First-principles data

Calculations on Ga₂NP (P3m1) with r2SCAN (remark: without LO-TO splitting) yield a highest Γ-point phonon frequency of 578 cm-1. With PBEsol, we obtain for Na₂Sb₂TeSe₃ (Pm) (-1% (001) biaxial strain) (remark: without LO-TO splitting) a highest Γ-point phonon frequency of 191 cm-1. With PBEsol, we obtain for chalcopyrite beryllium silicon nitride (+1.6% [001] uniaxial strain) (remark: without LO-TO splitting) a highest Γ-point phonon frequency of 879 cm-1. With SevenNet-l3i5 (machine-learned potential), we obtain for Sc₆GaTe₂ (P6̄2m) (remark: without LO-TO splitting) a highest Γ-point phonon frequency of 216 cm-1. Calculations on SiGe₉ (Imm2) with PBE (remark: without LO-TO splitting) yield a highest Γ-point phonon frequency of 369 cm-1. Calculations on tetragonal perovskite barium titanium oxide with SevenNet-l3i5+D3(BJ) (machine-learned potential) (remark: without LO-TO splitting) yield a highest Γ-point phonon frequency of 532 cm-1. When it is measured, the highest zone-centre phonon is 515 cm⁻¹ (single crystal, Raman). Calculations on HfTe2 (P-3m1) with optB88-vdW (remark: without LO-TO splitting) yield a highest Γ-point phonon frequency of 165 cm-1. Calculations on Mo₂Se₃Te (P3m1) (+0.5% (0001) biaxial strain) with PBE+D3(BJ) (remark: without LO-TO splitting) yield a highest Γ-point phonon frequency of 341 cm-1.